| formula | symmetry | system | measured | method | remark | result |
|---|---|---|---|---|---|---|
| Hg3SSe2 | Cmc21 | - | - | Stillinger-Weber (force field) | - | V/N 27 Å³/atom |
| SnInNi | Ima2 | in the AgInSn lattice | - | PBEsol+DMFT | - | max. long-lived d moment (PM state) 0.134 μB; largest equal-time local magnetic moment of any d shell 1.003 μB; quasiparticle mass renormalization 1.365 |
| CaRu2S6 | P-31m | - | - | GGA-PBEsol | - | highest zone-center phonon frequency of the computed cell 400.0 cm-1 |
| NbTi2 | I4/mmm | - | - | r²SCAN | - | basal-plane ρλ 6.992 10⁻¹⁶ Ω m²; c-axis resistivity scaling figure of merit (ρ0λ) 5.675 10⁻¹⁶ Ω m² |
| NiPdP | P-62m | in the FeNiP lattice | - | PBEsol+DMFT | - | max. long-lived d moment (PM state) 0.054 μB; largest equal-time local magnetic moment of any d shell 0.967 μB; quasiparticle mass renormalization 1.114 |
| HgCd3SeTe3 | Amm2 | - | - | DFT-LDA | - | density of states within about 0.2 eV of the Fermi energy 0.338 states/eV per atom |
| Al3NiSc3Si2 | P-62m | - | - | vdW-DF2 | - | formation energy -0.6 eV atom⁻¹ |
| HfS3 | P21/m | uniaxial [100] strain of +1% | - | rVV10 | - | minimum optical phonon frequency ω_min at the Γ point (imaginary modes negative) 66.54 cm-1 |
| Nb3B4 | Immm | biaxial ε∥ = -1.6%, (100) plane | unstrained Nb3B4 (Immm): volume = 10.97 Å³/atom (diffraction) | r²SCAN | - | V/N 10 Å³/atom |
| WFeMo8 | P-1 | - | - | GGA-PBEsol | not the ground state; without LO-TO splitting | ω_max(Γ) 267 cm-1 |
| RhAgS2 | R-3m | - | - | MACE-MPA-0 (machine-learned potential) | - | V/N 20 Å³/atom |
| TaGa2AsO8 | Cmmm | (010) in-plane biaxial strain of -3.6%, no out-of-plane cell relaxation | - | HSE | - | calculated VBM–CBM gap 3.6 eV |